DFT results

Ge2SnSiO8 [Immm], -0.8% biaxial strain in the (010) plane
functional: PBE0@PBE
calculated Eg: 4.75 eV

zinc blende BeS [F4̄3m, #216], ε_[001] = -0.75%, uniaxial
functional: r2SCAN
crystallographic density Dx: 2.366 g/cc
mean nearest-neighbor separation: 2.108 Å
shortest Be–neighbor distance in the first coordination shell: 2.108 Å
maximum first-shell Be–neighbour separation r_max: 2.108 Å
mean strain normal to the load axis: 0.215 %
measured: unstrained BeS (ZnS type, F-43m): density = 2.36 g/cm³

Zn₆Te₅Se [P31m, #157]
functional: Stillinger-Weber (force field)
C44: 20.98 GPa
Hill-averaged Poisson ratio: 0.326
isotropic aggregate VP: 4.028 km s⁻¹
polycrystalline shear wave velocity: 2.048 km s⁻¹
θD^el: 226.8 K

ReV₂NbZr₂ [C2/m, #12], -3% (010) biaxial strain
functional: PBEsol
cell length a: 8.694 Å
unit cell dimension b: 5.459 Å
length of lattice vector c: 5.096 Å
crystallographic density Dx: 9.350 g/cc
mean nearest-neighbor separation: 2.689 Å
shortest Re–neighbor distance in the first coordination shell: 2.548 Å

In3Ga2AlSb6 [C222]
functional: SevenNet-0 (machine-learned potential)
E_form: -0.13 eV atom⁻¹

KInF4 [I-4m2]
functional: SCAN
E_form: -2.73 eV atom⁻¹

Pb₃SnGe₄ [P4̄3m, #215]
functional: PBEsol
crystallographic density Dx: 6.984 g/cc
mean nearest-neighbor separation: 2.690 Å
cell length a: 6.258 Å
avg. NN distance at the Pb site (4 neighbors): 2.724 Å

Ga₂CdGeN₄ [I4̄, #82]
functional: SevenNet-l3i5 (machine-learned potential)
remark: without LO-TO splitting
highest Γ-point phonon frequency: 656 cm^-1

ordered In₀.₇₅Al₀.₂₅N [R3m, #160], (101̄0) biaxial strain, ε∥ = -3%, ε⊥ = 0
functional: SevenNet-0 (machine-learned potential)
energy difference ΔE with respect to the unstrained lattice: 28.55 meV atom⁻¹
average in-plane normal stress (+ tensile, − compressive): -11.16 GPa

VTiCN [P3m1, #156], cell parameters taken from TiNbCN
functional: PBEsol
mean nearest-neighbor separation: 2.171 Å
avg. NN distance at the V site (6 neighbors): 2.160 Å

zinc blende BiGa
functional: rSCAN
average DOS within approximately ±0.2 eV of the Fermi level: 0.061 states/eV per atom

Ga2AlN3 [P3m1]
functional: PET-OMat-S (machine-learned potential)
atomic volume: 11.4 Å3/atom

FeSb [P6₃/mmc, #194], ferromagnetic (101̄0) sheets with alternating magnetization
functional: r2SCAN
total magnetic moment per atom: 0.00 Bohr magnetons per atom

CaMn2PAs [P3m1], at 2 GPa
functional: PBE
cell length a: 4.035 Å
length of lattice vector c: 6.778 Å
crystallographic density Dx: 4.445 g/cc
mean nearest-neighbor separation: 2.478 Å
(V − V0)/V0: -3.392 %

tetragonal WSi₂ [I4/mmm, #139], -2.4% (001) biaxial strain
functional: PBE
average DOS within approximately ±0.2 eV of the Fermi level: 0.110 states/eV per atom
energy difference ΔE with respect to the unstrained lattice: 26.37 meV atom⁻¹
average in-plane normal stress (+ tensile, − compressive): -13.39 GPa

ordered Mg₀.₅Cd₀.₅SnO₃ [R3, #146], +2% (0001) biaxial strain
functional: GW (G0W0 from PBE)
calculated Eg: 2.59 eV

TiZr₂O₆ [P3̄m1, #164]
functional: LDA
calculated smallest direct gap: 1.955 eV

PbCsCl₃ [R3m, #160]
functional: GW (G0W0 from PBE)
calculated smallest direct gap: 3.339 eV

Ti₂ZnNiO₆ [R3, #146], ε_[11̄00] = -2%, uniaxial
functional: PBEsol
remark: doubtful
effective mass of electrons: 2.61 mₑ

CdHg2ZnTe4 [Pmm2], -1.2% uniaxial strain along [001]
functional: PBE
atomic volume: 34.7 Å3/atom

Mo₂WTaP₄ [Amm2, #38]
functional: r2SCAN
average DOS within approximately ±0.2 eV of the Fermi level: 0.371 states/eV per atom

ordered Na₀.₅Li₀.₅CuSe [P4mm, #99], ε_[001] = -1.5%, uniaxial
functional: PBEsol
energy difference ΔE with respect to the unstrained lattice: 0.310 meV atom⁻¹
σ_uniaxial (tensile > 0): -0.334 GPa

SnGe2Si3N8 [Pm], -2.4% biaxial strain in the (001) plane
functional: HSE06@PBE
calculated smallest direct gap: 3.910 eV

InFeCu₂F₇ [Imma, #74]
functional: PBE+U
cell length a: 7.818 Å
unit cell dimension b: 10.98 Å
length of lattice vector c: 7.252 Å

SnTi₂Pb₃O₉ [P4mm, #99]
functional: PBEsol
harmonic average of the effective mass of holes over crystal directions: 0.575 mₑ

cubic TiPbO₃, starting from the Pm-3m structure
functional: LDA
atomic volume: 11.7 Å3/atom
measured: TiPbO3 (P4mm): volume = 12.63 Å³/atom (diffraction)

Al₁₂MoTaTi₂ [P4/mmm, #123], +3% shear deformation between [110] and [001]
functional: LDA
average DOS within approximately ±0.4 eV of the Fermi level: 0.357 states/eV per atom

ZrPbO₂Se [P4/mmm, #123]
functional: PBE
remark: without LO-TO splitting
highest Γ-point phonon frequency: 381 cm^-1

CdSiN₂ [R3m, #160], (0001) biaxial strain, ε∥ = +1%, ε⊥ = 0
functional: PBEsol
mean nearest-neighbor separation: 1.841 Å
shortest Si–neighbor distance in the first coordination shell: 1.636 Å
maximum first-shell Si–neighbour separation r_max: 1.636 Å

YAlO3 [R-3c], +1.5% biaxial strain in the (0001) plane, other dimensions held
functional: TASK
calculated smallest direct gap: 6.431 eV

Co2PtNi2 [R3m]
functional: PBEsol
average DOS within approximately ±0.2 eV of the Fermi level: 1.223 states/eV per atom
degree of spin polarisation around EF: -72.02 %
highest spin moment of any atom: 1.775 μ_B

GeSiN₂O [P2₁, #4], +0.75% (010) biaxial strain
functional: MACE-MPA-0 (machine-learned potential)
atomic volume: 13.4 Å3/atom